First-principles data

When unstrained CuUP2 (I4/mmm) is measured, the saturation moment per atom is 0.245 μB (single crystal, magnetisation). Calculations on CuUP$_{2}$ (space group I4/mmm) (ε$_{biax}$ = +3% in the (001) plane) with DFT-r2SCAN yield a magnetic moment per atom of 0.5 μB/atom.
Calculations on Al$_{3}$Fe$_{4}$Ge (space group P4/mmm) with DFT-PBEsol yield a magnetic moment per atom of 0.2 μB/atom.
With PBEsol+SOC, we obtain for CrLaC$_{2}$ (space group Amm2) (spin-parallel state) a magnetic moment per atom of 0.3 μB/atom.
Experimentally, unstrained Co2MnSi (L2_1 Heusler, Fm-3m) has a saturation moment per atom of 1.242 μB (5 K, SQUID magnetometry). With DFT-PBEsol, we obtain for full-Heusler Co$_{2}$MnSi (ε$_{biax}$ = +1% in the (111) plane) a magnetic moment per atom of 1.2 μB/atom.
Calculations on Ni$_{2}$PtSi (space group I-4m2) (constrained to the PtNi$_{2}$Ga lattice) with DFT (LDA) yield a magnetic moment per atom of 0.0 μB/atom.
Calculations on Cr2GaN (space group P63/mmc) with DFT-HSE06 yield a magnetic moment per atom of 1.4 μB/atom.
With DFT-HSE06, we obtain for MnYC$_{2}$ (space group Cmcm) (up-up-down-down antiferromagnetic order) a magnetic moment per atom of 0.0 μB/atom.
Calculations on RuCaSr$_{2}$O$_{6}$ (space group I4/m) (-2.4% biaxial (001) strain at constant perpendicular cell length) with DFT-r2SCAN yield a magnetic moment per atom of 0.2 μB/atom.